Computed values

We ran PBEsol on Cd5S2Se2Te (space group No. 119) and found that its elastic modulus C13 is 47.09 GPa, its elastic modulus C33 is 62.53 GPa, its elastic modulus C44 is 22.37 GPa, its VRH Poisson's ratio is 0.366, its longitudinal wave velocity of the polycrystalline aggregate is 3.699 km/s and its speed of sound (shear waves, polycrystal) is 1.702 km/s.
When AsP3 (space group No. 166) is calculated with LDA, the elastic modulus C13 is 35.45 GPa, the elastic modulus C33 is 65.92 GPa and the elastic modulus C44 is 75.32 GPa.
We ran PBE on SnSiC2 (space group No. 186) and found that its elastic modulus C13 is 57.17 GPa, its elastic modulus C33 is 387.3 GPa and its elastic modulus C44 is 97.90 GPa.
When TaVC (space group P3m1) is calculated with PBEsol, the elastic modulus C13 is 130.8 GPa, the elastic modulus C33 is 473.9 GPa, the elastic modulus C44 is 97.36 GPa, the VRH Poisson's ratio is 0.282, the longitudinal wave velocity of the polycrystalline aggregate is 6.145 km/s and the speed of sound (shear waves, polycrystal) is 3.386 km/s.
When K2HCl (space group No. 166) is calculated with PBE, the elastic modulus C13 is 9.53 GPa, the elastic modulus C33 is 26.35 GPa, the elastic modulus C44 is 10.90 GPa, the VRH Poisson's ratio is 0.247, the longitudinal wave velocity of the polycrystalline aggregate is 3.948 km/s and the speed of sound (shear waves, polycrystal) is 2.287 km/s.
We ran r²SCAN on CoAl2 (space group No. 139) and found that its elastic modulus C13 is 121.4 GPa, its elastic modulus C33 is 223.7 GPa, its elastic modulus C44 is 158.6 GPa and its VRH Poisson's ratio is 0.307.
We ran PBE on WGeSi (space group No. 107) and found that its elastic modulus C13 is 93.91 GPa, its elastic modulus C33 is 418.5 GPa and its elastic modulus C44 is 164.8 GPa.
When SrAgSeF (space group No. 129) is calculated with PBE, the elastic modulus C13 is 38.73 GPa, the elastic modulus C33 is 65.04 GPa, the elastic modulus C44 is 27.17 GPa and the VRH Poisson's ratio is 0.294.
When InAlS3 (space group No. 161) is calculated with PBEsol, the elastic modulus C13 is 52.86 GPa, the elastic modulus C33 is 138.4 GPa, the elastic modulus C44 is 34.56 GPa, the VRH Poisson's ratio is 0.306, the longitudinal wave velocity of the polycrystalline aggregate is 5.878 km/s and the speed of sound (shear waves, polycrystal) is 3.106 km/s.
When InGaSe2 (space group No. 160) is calculated with PBE+D3(BJ), the elastic modulus C13 is 12.57 GPa, the elastic modulus C33 is 35.73 GPa and the elastic modulus C44 is 10.49 GPa.
When Mg2SnSiN4 (space group I-4) is calculated with PBEsol, the elastic modulus C13 is 131.2 GPa, the elastic modulus C33 is 185.5 GPa and the elastic modulus C44 is 124.3 GPa.
We ran PBEsol on FeCoNi (space group No. 107) and found that its elastic modulus C13 is 163.8 GPa, its elastic modulus C33 is 295.9 GPa, its elastic modulus C44 is 120.9 GPa, its largest single-site spin moment (m_max) is 2.494 Bohr magnetons and its VRH Poisson's ratio is 0.331. In the lab, FeCoNi (alloy, Fm-3m) shows a Poisson's ratio of 0.34 (isotropic average from single-crystal sound velocities).
When In4AlP2As3 (space group No. 119) is calculated with PBEsol, the elastic modulus C13 is 49.43 GPa, the elastic modulus C33 is 89.55 GPa and the elastic modulus C44 is 40.92 GPa.
When YAlO3 (yttrium orthoaluminate) (space group No. 155) is calculated with PBEsol, the elastic modulus C13 is 122.7 GPa, the elastic modulus C33 is 229.9 GPa, the elastic modulus C44 is 75.81 GPa and the VRH Poisson's ratio is 0.312.
When Mg2Zn3S3Se2 (space group R3m) is calculated with PBEsol, the elastic modulus C13 is 40.41 GPa, the elastic modulus C33 is 117.8 GPa and the elastic modulus C44 is 16.18 GPa.
We ran PBEsol on Cd3HgS3Se (space group P3m1) and found that its elastic modulus C13 is 42.70 GPa, its elastic modulus C33 is 91.27 GPa, its elastic modulus C44 is 13.69 GPa and its VRH Poisson's ratio is 0.373.
When Ga4AlN5 (space group No. 82) is calculated with PBEsol, the elastic modulus C13 is 149.5 GPa, the elastic modulus C33 is 274.3 GPa, the elastic modulus C44 is 158.3 GPa, the VRH Poisson's ratio is 0.261, the empirical Vickers hardness estimate is 16.48 GPa and the longitudinal wave velocity of the polycrystalline aggregate is 7.769 km/s.
We ran PBEsol on GaAl4P3As2 (space group No. 160) and found that its elastic modulus C13 is 41.99 GPa, its elastic modulus C33 is 155.9 GPa and its elastic modulus C44 is 38.77 GPa.
We ran PBEsol on InGa4As5 (space group No. 82) and found that its elastic modulus C13 is 48.47 GPa, its elastic modulus C33 is 102.7 GPa, its elastic modulus C44 is 49.99 GPa, its VRH Poisson's ratio is 0.255 and its empirical Vickers hardness estimate is 5.881 GPa.
We ran PBE+D3(BJ) on RhAsI (space group No. 156) and found that its elastic modulus C13 is 37.23 GPa, its elastic modulus C33 is 67.75 GPa, its elastic modulus C44 is 12.67 GPa and its VRH Poisson's ratio is 0.340.
We ran PBEsol on KLiSnN2 (space group P-4m2) and found that its elastic modulus C13 is 27.87 GPa, its elastic modulus C33 is 86.57 GPa, its elastic modulus C44 is 4.54 GPa and its VRH Poisson's ratio is 0.342.
We ran LDA on Li2ZrMoO6 (space group R-3) and found that its elastic modulus C13 is 109.5 GPa, its elastic modulus C33 is 252.6 GPa, its elastic modulus C44 is 92.91 GPa, its VRH Poisson's ratio is 0.263, its longitudinal wave velocity of the polycrystalline aggregate is 7.347 km/s and its speed of sound (shear waves, polycrystal) is 4.166 km/s.
We ran PBEsol on ScInN2 (space group No. 166) and found that its elastic modulus C13 is 100.1 GPa, its elastic modulus C33 is 357.7 GPa and its elastic modulus C44 is 85.14 GPa.
We ran PBE+D3(BJ) on Ga2TeSe (space group No. 156) and found that its elastic modulus C13 is 12.31 GPa, its elastic modulus C33 is 35.01 GPa and its elastic modulus C44 is 11.86 GPa.